Formula & Space group & System & Theory & Remark & Result & experimental value \\
\hline
MgHfPtPd & F-43m & - & HSE06 hybrid DFT & - & density of states within about 0.4 eV of the Fermi level 0.436 states/eV per atom & - \\
Hf2ZrNbN4 & R-3m & Sc substituting for Zr, 1 in 4 & r²SCAN+SOC & doubtful & density of states within about 0.4 eV of the Fermi level 0.341 states/eV per atom & - \\
Ba2Ti6O13 & C2/m & Y_Ba center, site fraction 1/4 & mBEEF & - & density of states within about 0.4 eV of the Fermi level 0.327 states/eV per atom & - \\
Ti2Pt2SSe7 & P3m1 & S_Se× center (site 4 of 7), supercell of 36 atoms & rVV10 & - & density of states within about 0.4 eV of the Fermi level 0.401 states/eV per atom & - \\
ZrCrB & P4/nmm & - & DFT-LDA & - & density of states within about 0.4 eV of the Fermi level 0.630 states/eV per atom & - \\
niggliite (PtSn) & - & Hf_Sn center, site fraction 1/16 & DFT (PBEsol) & - & density of states within about 0.4 eV of the Fermi level 0.353 states/eV per atom & - \\
YbAl2Ge2 & P-3m1 & - & HSE12s & - & density of states within about 0.4 eV of the Fermi level 0.101 states/eV per atom & - \\
Au3Zn13 & Amm2 & - & r²SCAN+SOC & - & density of states within about 0.4 eV of the Fermi level 0.293 states/eV per atom & - \\
Sn3Ge3Si8 & P1 & Sn_i× center, supercell of 42 atoms & vdW-DF-cx & - & density of states within about 0.4 eV of the Fermi level 0.124 states/eV per atom & - \\
Hf3ZrBi2As2 & P3m1 & - & r²SCAN+SOC & - & density of states within about 0.4 eV of the Fermi level 0.288 states/eV per atom & - \\
Ca2MgZn3 & R-3m & - & r2SCAN meta-GGA & - & density of states within about 0.4 eV of the Fermi level 0.547 states/eV per atom & - \\
Ta2Se & P4/nmm & Pb substituting for Ta (13-fold site), 1 in 16 & r²SCAN+rVV10 & - & density of states within about 0.4 eV of the Fermi level 0.453 states/eV per atom & - \\
PdAl2 & Fm-3m & Pb_Al center, 3.12% Pb doping & HSE06 hybrid DFT & doubtful & density of states within about 0.4 eV of the Fermi level 0.273 states/eV per atom & - \\
CaPdRhGe2 & I-4m2 & Rh_Ge× center, supercell of 25 atoms & r2SCAN meta-GGA & - & density of states within about 0.4 eV of the Fermi level 0.493 states/eV per atom & - \\
La6Ge3I5 & P-1 & Vac_I× center (site 1 of 3), supercell of 28 atoms & HISS & - & density of states within about 0.4 eV of the Fermi level 0.306 states/eV per atom & - \\
Zr5Sn4 & P63/mcm & Hf_Zr center (7-fold site), site fraction 1/20 & r²SCAN+SOC & - & density of states within about 0.4 eV of the Fermi level 0.548 states/eV per atom & - \\
RuFe2Ga & F-43m & Ru_Fe× center (next to 4 Fe and 4 Ru), supercell of 32 atoms & WC & - & density of states within about 0.4 eV of the Fermi level 1.075 states/eV per atom; spin polarisation near the Fermi level 0.20 %; net spin moment of the cell 38.32 μB; largest spin moment on one atom 2.609 μB & - \\
L12 FePd3 & Pm-3m & Pb substituting for Pd, 1 in 24 & DFT (PBEsol) & - & density of states within about 0.4 eV of the Fermi level 1.033 states/eV per atom; spin polarisation near the Fermi level -57.65 %; largest spin moment on one atom 3.332 μB & - \\
Nb2C & Pnma & Si_C center, site fraction 1/8 & DFT (PBEsol) & - & density of states within about 0.4 eV of the Fermi level 0.536 states/eV per atom & - \\
HfW4O12 & I4/mmm & - & SG4 & - & density of states within about 0.4 eV of the Fermi level 0.286 states/eV per atom & - \\
Cu3Nb2O8 & P-1 & - & r2SCAN meta-GGA & not the ground state & density of states within about 0.4 eV of the Fermi level 0.045 states/eV per atom; spin polarisation near the Fermi level -26.60 %; largest spin moment on one atom 0.681 μB & ordered moment = 0.89 μB (triclinic, polar helicoidal magnetic phase, powder, for Cu, 1.6 K) \\
Sc4RuInGa2 & R-3m & Zr_Sc center (14-fold site), site fraction 1/16 & OFR2 & - & density of states within about 0.4 eV of the Fermi level 0.473 states/eV per atom & - \\
AgCu2SbTe4 & I-42m & - & HSE06 hybrid DFT & - & density of states within about 0.4 eV of the Fermi level 0.102 states/eV per atom & - \\
MnIr3 & I4/mmm & neutral Ir vacancy (site 2 of 2), 32-atom cell & r²SCAN+rVV10 & - & density of states within about 0.4 eV of the Fermi level 0.818 states/eV per atom; net spin moment of the cell 0.000 μB; largest spin moment on one atom 3.673 μB & - \\